First-principles data

According to DFT (r2SCAN), cubic V₂TcOs (221) [Fm-3m] has a specific surface energy of 3.3 J/m2.
At the DFT (r2SCAN) level, tetragonal ScGa₁₅Te₈Se₃₂ (310) [I-4] (remark: may be polar) shows a specific surface energy of 0.3 J/m2.
At the DFT (r2SCAN) level, the neutral N vacancy in monoclinic LiSr₂Fe₂N₃ [C2/c] shows a vacancy-induced Δμ_tot of 1 μB.
Measurements on LaWN3 (R3c) find a band gap of 1.2 eV (powder). At the DD-RSH-CAM with spin-orbit coupling level, LaWN3 [R3c] shows a calculated band gap of 1.8 eV.
According to r2SCAN+rVV10, trigonal CaCu₂S₂ [P-3m1] has a mass per unit volume of 4.56 g cm⁻³, an energy relative to competing phases of 15 meV atom⁻¹ and a cohesion energy of 4.43 eV atom⁻¹.
According to DFT (r2SCAN), orthorhombic K₂AgNbS₄ (011) [Fddd] has a specific surface energy of 0.1 J/m2.
According to DFT (r2SCAN), Y(CO3)2 [C2/c] has a formation enthalpy of -2.0 eV atom⁻¹.
According to hybrid DFT (HSE06), Rb3PbNb4(PO4)8 [Cm] has a calculated direct gap Eg^dir of 1.18 eV, a mass per unit volume of 3.43 g cm⁻³ and an energy relative to competing phases of 4 meV atom⁻¹.
According to r2SCAN+rVV10, orthorhombic Mn₄FeGa [Immm] has a largest atomic magnetic moment of 3.62 μB, a saturation magnetisation μ_0M_s of 0.69 T, a magnitude of the spin polarization at the Fermi level of 48 % and an energy change from FM to the most stable non-FM ordering of -135 meV per magnetic atom.
At the DFT (r2SCAN) level, monoclinic Th(TeO₃)₂ [P2₁/c] shows a bulk modulus K of 46 GPa.
At the r2SCAN+U level, triclinic NiV₂O₆ (110) shows a specific surface energy of 0.6 J/m2.
According to DFT (r2SCAN), monoclinic RbScSnO₄ [Pm] has a shear modulus G of 35 GPa and an elastic modulus of 90 GPa.